When the (010) facet of MgHf3N [Cmcm] is calculated with r2SCAN, the electron work function is 3.53 eV.
When SrGd2O4 [Pnma] is calculated with r2SCAN, quasi-harmonic to first order, the mean linear thermal expansion coefficient at 300 K from r2SCAN is 11.3 ×10⁻⁶ K⁻¹, the mean αL (r²SCAN, 300–1000 K) is 12.3 ×10⁻⁶ K⁻¹, the r2SCAN Grüneisen parameter γ at 300 K is 1.48 and the (∂P/∂T)_V at 300 K (r2SCAN) is 3.46 MPa/K.
We ran r2SCAN on the (10-10) facet of InTi3N2 [P63/mmc] and found that its r2SCAN-calculated hydrogen adsorption energy ΔE_H is -0.53 eV, its r²SCAN adsorption energy of OH is -1.679 eV and its r2SCAN adsorption energy of H relative to that of OH is 1.15 eV.
When cubic CdS [F-43m] is calculated with G₀W₀@r2SCAN (with r2SCAN's spin-orbit coupling added), the theoretical lowest direct energy gap at the G0W0 level including spin–orbit interaction is 2.34 eV and the theoretical minimum direct gap minus fundamental gap from G0W0 with spin-orbit coupling is 0.00 eV.
When Hg16Cd15TcO16Se16 [P1] is calculated with r2SCAN, the shear modulus G is 13 GPa and the Young's modulus E is 35 GPa.
When BiSiTe3 [P-31m] is calculated with HSE06, the theoretical direct band gap is 1.28 eV and the theoretical E_gap with SO coupling is 0.37 eV. Measurements on BiSiTe3 (R-3) find a band gap of 0.25 eV (infrared absorption edge).
We ran r2SCAN+rVV10 on chalcopyrite CuGaTe2 [I-42d] (no spin) and found that its density is 6.00 g cm⁻³ and its cohesive energy of the solid is 3.36 eV per atom. Experimentally, CuGaTe2 (I-42d) has a cohesive energy of 3.239 eV per atom (heat of atomization). Experimentally, CuGaTe2 (chalcopyrite, I-42d) has a density of 5.99 g/cm³.
We ran HSE06, as a correction to r2SCAN+rVV10 on the (100) facet of Cs2NiAs2 [Cmcm] and found that its ionisation energy calculated with HSE06 is 3.03 eV and its depth of the HSE06 conduction band minimum below the vacuum level is 1.50 eV.
We ran HSE06+D3 on Sb2Te2S [R-3m] and found that its atomic volume is 27.6 Å³ per atom.
We ran HSE06 on CsNaSe [P4/nmm] and found that its theoretical VBM–CBM gap is 3.10 eV.
We ran r2SCAN+rVV10 on GdCl3 [C2/m] and found that its theoretical VBM–CBM gap is 4.17 eV.
We ran r2SCAN on Gd2CoAl4Ge2 [I4/mmm] and found that its atomic volume is 18.5 Å³ per atom.